Calculated properties

- tetragonal LaRu₂SiAs in I4mm, No. 107: PBEsol density of states within about 0.4 eV of the Fermi energy 0.448 states/eV per atom
- alpha-V2O5 in Pmmn, Mn substituting for V, 6.25% Mn: HSE06 (remark: doubtful: it relaxed to a cell whose proportions differ from the given one's by over 8%) calculated width of the largest electronic gap close to E_F 2.951 eV, calculated electronic gap between occupied and empty levels 2.951 eV, total spin moment per cell 2 μB, largest local spin magnetic moment μ_spin 2.167 μB; vs experiment: undoped V2O5 (orthorhombic alpha-V2O5, Pmmn): optical gap 2.47 eV (powder, UV-Vis absorption)
- A15 Ti₃Ir, Mo_Ir center, 1/8 substitution: MS1 (remark: doubtful: it includes the strain energy of another functional's geometry) ΔE_sub 2.80 eV
- orthorhombic PtAu₅Cu₆ in Immm, No. 71: r2SCAN+SOC (remark: doubtful: it includes the strain energy of another functional's geometry) E_form -0.10 eV per atom